triclinic C₁₃H₁₃FN₂OS in P1̄, #2 was studied in r²SCAN+rVV10, where its volume equals 10.3 Å³ per atom.
Within r²SCAN+rVV10, orthorhombic BaAgAuSe₂ in Cmme, #67 is found to have a volume of 25.1 Å³ per atom.
Cs2CeFe2O6 in R-3m was studied in r²SCAN+U, where its volume equals 19.5 Å³ per atom.
Within r2SCAN, hexagonal CaAgIn in P6̄2m, #189 is found to have a volume of 24.4 Å³ per atom.
Within r²SCAN+rVV10, monoclinic HgZrS₂ in P2/m, #10 is found to have a volume of 25.0 Å³ per atom.
La12Si5Bi in Immm was studied in r2SCAN, where its volume equals 30.7 Å³ per atom.
Within r2SCAN, orthorhombic CuPtSbSe₃ in P2₁2₁2₁, #19 is found to have a volume of 22.4 Å³ per atom.
Within r²SCAN+rVV10, CeYAs2 in R-3m is found to have a volume of 26.0 Å³ per atom.
Within r2SCAN, orthorhombic Y₂AgSe in Cmcm, #63 is found to have a volume of 24.5 Å³ per atom.
V5Fe4P4 in I4/m was studied in r2SCAN, where its volume equals 12.2 Å³ per atom.
Within r²SCAN+rVV10, orthorhombic FrPbBi in Imm2, #44 is found to have a volume of 43.5 Å³ per atom.
Experiment gives RbMgCl3 (P63/mmc) a volume of 25.54 Å³/atom (diffraction). Within r²SCAN+rVV10, 6H hexagonal perovskite RbMgCl₃ is found to have a volume of 25.0 Å³ per atom.
Experiment gives K2Sr3Mn2(P2O7)3 (P21) a volume of 14.26 Å³/atom (293 K, diffraction). Within r²SCAN+U, monoclinic K₂Sr₃Mn₂(P₂O₇)₃ in P2₁, #4 is found to have a volume of 14.2 Å³ per atom.
Within r²SCAN+rVV10, monoclinic Cs₂Sn₂Te₂Se in C2/m, #12 is found to have a volume of 39.3 Å³ per atom.
Within r²SCAN+U, monoclinic Ba₃Fe₂ScO₈ in P2/c, #13 is found to have a volume of 15.7 Å³ per atom.
Within r2SCAN, tetragonal MnHfN₂ in I4₁/amd, #141 is found to have a volume of 11.3 Å³ per atom.
monoclinic Ba₂Ag₂Te₃ in C2/m, #12 was studied in r²SCAN+rVV10, where its volume equals 33.0 Å³ per atom.
Within r2SCAN, La5Fe2Al3 in Cmcm is found to have a volume of 26.6 Å³ per atom.
Within r²SCAN+rVV10, monoclinic RbRe₂O₄F₇ in P2/c, #13 is found to have a volume of 14.3 Å³ per atom.
Within r2SCAN, cubic ScTiCo₄ in F4̄3m, #216 is found to have a volume of 13.1 Å³ per atom.
Within r2SCAN, tetragonal V₅WRu₄ in P4/mmm, #123 is found to have a volume of 13.6 Å³ per atom.
orthorhombic AgGe₂SbTe₄ in Fmm2, #42 was studied in r²SCAN+rVV10, where its volume equals 27.7 Å³ per atom.
Within r2SCAN, orthorhombic ScAl in Pbam, #55 is found to have a volume of 19.4 Å³ per atom.
orthorhombic Ag₅SiO₄ in Pnnm, #58 was studied in r2SCAN, where its volume equals 14.2 Å³ per atom.